C22H18O8 (P-1): theory against experiment

### Volume
| source | value | notes |
|---|---|---|
| r2SCAN+rVV10 | 9.12 Å³/atom | calculated |
| expt. | 9.90 Å³/atom | 298 K, diffraction |